| Formula | Symmetry | System | Method | Remark | Result | experiment |
|---|---|---|---|---|---|---|
| ZrS2 | R-3m | +3% biaxial strain in the (0001) plane | evGW0@r2SCAN | - | calculated minimum direct band gap 2.580 eV | - |
| ScPdAg | Cmcm | - | r2SCAN meta-GGA | without LO-TO splitting | top zone-centre optical mode 240 cm^-1 | - |
| In3GaAsPSb2 | Cm | - | DFT-LDA | - | E_f -0.14 eV per atom | - |
| orthorhombic ordered Mg₀.₅Zn₀.₅SiO₃ | I222 | - | r2SCAN meta-GGA | - | average distance from Mg to its 4 nearest neighbors 1.927 angstrom | - |
| trigonal Cu₃Ir₄Si₂ | P-3m1 | - | DFT (PBEsol) | - | bulk modulus 267 GPa | - |
| marcasite ferrous disulfide | Pnnm | at 2 GPa | DFT-LDA | - | volume 12.6 A^3/atom | FeS2 (Pnnm) at ambient pressure: volume = 13.61 Å³/atom (diffraction) |
| orthorhombic TaW₂MoCo₂ | Fmm2 | - | r2SCAN meta-GGA | - | electrical resistivity at 300 K 69.4 uOhm cm | - |
| InGa4N3Sb2 | R3m | - | r2SCAN meta-GGA | without LO-TO splitting | top zone-centre optical mode 694 cm^-1 | - |
| tetragonal YInAl₂N₄ | I-4 | - | DFT (PBEsol) | - | directionally averaged long-wavelength refractive index 2.499; birefringence n∥ − n⊥ relative to the optic axis -0.059 | - |
| monoclinic Pb₂HgS₃ | C2/m | - | r2SCAN meta-GGA | - | volume 25.8 A^3/atom | - |
| RuRh4Ga5 | P4/mmm | - | LDA (VWN) | - | D(E) averaged from about 0.2 eV below to about 0.2 eV above EF 0.267 states/eV per atom | - |
| orthorhombic PbLaAgSeTe₂ | Cmcm | - | BLYP | - | conduction-band effective mass 0.31 m₀ | - |